Calculated properties

| formula | symmetry | case | method | remark | result | measured |
|---|---|---|---|---|---|---|
| AlGa3P2As2 | Cm, #8 | [001] axis strained uniaxially by +0.75% | PBE | doubtful | mean electronic relative permittivity 11.38; long-wavelength refractive index (mean over directions) 3.373 | - |
| GaN | - | lattice fixed to that of AlN | PBEsol | - | mean electronic relative permittivity 5.522; long-wavelength refractive index (mean over directions) 2.350; birefringence (extraordinary less ordinary index) 0.021 | unstrained GaN (hexagonal, P63mc): electronic permittivity 5.35 (298 K); unstrained GaN (wurtzite, P63mc): refractive index 2.3 (infrared) |
| SnS2 | Fd-3m, #227 | - | AM05 | doubtful | mean electronic relative permittivity 6.888; long-wavelength refractive index (mean over directions) 2.624 | SnS2 (P-3m1): electronic permittivity 7.6 (in the basal plane, infrared reflectivity), refractive index 2.85 (at 589 nm, middle principal value) |
| GaZnS2Cl | P2/m, #10 | - | PBE | doubtful | mean electronic relative permittivity 6.692 | - |
| SnSSe | P63mc | +0.8% biaxial strain in the (0001) plane | PBE+D3(BJ) | doubtful | mean electronic relative permittivity 10.55 | - |
| Zn3CdMg2O6 | Cm, #8 | [001] axis strained uniaxially by -1.5% | PBEsol | doubtful | mean electronic relative permittivity 4.484; long-wavelength refractive index (mean over directions) 2.118 | - |
| Sc2InBN4 | Cm, #8 | -0.75% (010) biaxial strain | PBEsol | doubtful | mean electronic relative permittivity 8.126; long-wavelength refractive index (mean over directions) 2.850 | - |
| greenockite (CdS) | - | +0.75% (0001) biaxial strain | PBEsol | doubtful | mean electronic relative permittivity 6.440; long-wavelength refractive index (mean over directions) 2.538 | unstrained CdS (P63mc): refractive index 2.48 (at 630 nm); unstrained CdS (wurtzite, P63mc): electronic permittivity 5.31 |
| K2Sb2Al2O7 | P-3m1, #164 | strained +1.2% in shear between [1-100] and [0001] | PBEsol | - | mean electronic relative permittivity 3.207; long-wavelength refractive index (mean over directions) 1.791 | - |
| ZrNF | F-43m, #216 | +1% strain along [001], no Poisson relaxation | PBE | - | mean electronic relative permittivity 6.760 | - |
| spinel Y2CdS4 | Fd-3m | +1% biaxial strain in the (001) plane, other dimensions held | r2SCAN+D3(BJ) | - | mean electronic relative permittivity 5.485; long-wavelength refractive index (mean over directions) 2.342 | - |
| α-In2CdSe4 | - | strained +6.75% in shear between [110] and [001] | PBEsol | doubtful | mean electronic relative permittivity 8.376; long-wavelength refractive index (mean over directions) 2.894 | - |
| ZnCdMg6S8 | Cmmm, #65 | - | LDA | doubtful | mean electronic relative permittivity 6.544; long-wavelength refractive index (mean over directions) 2.558 | - |
| La2NiZnO6 | R-3 | +3% uniaxial strain along [0001] | PBEsol | doubtful | mean electronic relative permittivity 10.08; long-wavelength refractive index (mean over directions) 3.175 | - |
| beta-SiC | - | at 12 GPa | PBEsol | - | mean electronic relative permittivity 6.921 | SiC (3C, F-43m) at ambient pressure: electronic permittivity 6.38 (infrared transmission) |
| GaInS2 | P-6m2, #187 | - | PBE+D3(BJ) | doubtful | mean electronic relative permittivity 6.812; long-wavelength refractive index (mean over directions) 2.610 | - |
| AlInSc2O6 | R3, #146 | at 4 GPa | r2SCAN+D3(BJ)-ATM | - | mean electronic relative permittivity 4.078; long-wavelength refractive index (mean over directions) 2.019; birefringence (extraordinary less ordinary index) -0.057 | - |
| Zn2HgCdS4 | P3m1, #156 | -3% biaxial (0001) strain at constant perpendicular cell length | PBE | doubtful | mean electronic relative permittivity 7.075; long-wavelength refractive index (mean over directions) 2.660 | - |
| AgLiBaGeSe4 | I-4, #82 | [001] axis strained uniaxially by +1% | r2SCAN | doubtful | mean electronic relative permittivity 5.929; long-wavelength refractive index (mean over directions) 2.435 | - |
| GaAl3O6 | R-3 | - | PBEsol+D3(BJ) | - | mean electronic relative permittivity 3.358; long-wavelength refractive index (mean over directions) 1.832; birefringence (extraordinary less ordinary index) -0.079 | - |
| ScB3N4 | P3m1, #156 | - | LDA | - | mean electronic relative permittivity 7.158; long-wavelength refractive index (mean over directions) 2.675 | - |
| AlPO4 | I-4, #82 | +2% (001) biaxial strain | r2SCAN+D4 | - | mean electronic relative permittivity 2.061; long-wavelength refractive index (mean over directions) 1.436; birefringence (extraordinary less ordinary index) -0.002 | unstrained AlPO4 (P3221): electronic permittivity 2.32 (in the basal plane, optical value quoted from Weber's handbook); unstrained AlPO4 (berlinite, hexagonal, P3121): refractive index 1.529 (at 589 nm) |
| ZnCaO2 | P3m1, #156 | -4.5% (11-20) biaxial strain | PBE | - | mean electronic relative permittivity 4.178; long-wavelength refractive index (mean over directions) 2.044 | - |
| MoWSe4 | P-6m2, #187 | lattice fixed to that of WMoS4 | PBE+D3(BJ) | doubtful | mean electronic relative permittivity 16.05; long-wavelength refractive index (mean over directions) 4.007 | - |
| zinc-blende CdSe | F-43m | - | PBE+D3(BJ) | doubtful | mean electronic relative permittivity 8.159; long-wavelength refractive index (mean over directions) 2.856 | CdSe (P63mc): refractive index 2.6 (300 K, near band gap, long-wavelength side); CdSe (wurtzite, P63mc): electronic permittivity 5.98 (averaged) |
| α-CsCl | Pm-3m | - | LDA | - | mean electronic relative permittivity 3.170 | electronic permittivity 2.6 (square of refractive index) |
| SnSiO4 | Cmmm, #65 | [100] axis strained uniaxially by +1.6% | PBE | - | mean electronic relative permittivity 4.072 | - |
| β-Si3N4 | P6_3/m, #176 | starting from the P63 structure | PBE | - | mean electronic relative permittivity 4.250 | electronic permittivity 4 |
| TiPBr | P3m1, #156 | -0.5% (0001) biaxial strain | PBE+D3(BJ) | doubtful | mean electronic relative permittivity 15.94; long-wavelength refractive index (mean over directions) 3.993 | - |
| TiO2 | Pnma | -4.5% biaxial strain in the (001) plane | PBEsol | - | mean electronic relative permittivity 4.412; long-wavelength refractive index (mean over directions) 2.100 | unstrained TiO2 (phase not stated): refractive index 2.6 (at 1060 nm, 298 K); unstrained TiO2 (rutile, P42/mnm): electronic permittivity 7 (single crystal, direction not clearly stated) |
| Ba2PCl | R-3m, #166 | [11-20] axis strained uniaxially by -0.8% | PBEsol | doubtful | mean electronic relative permittivity 5.923; long-wavelength refractive index (mean over directions) 2.434 | - |
| 2H delafossite InCuO2 | - | - | PBEsol | doubtful | mean electronic relative permittivity 5.511; long-wavelength refractive index (mean over directions) 2.348 | - |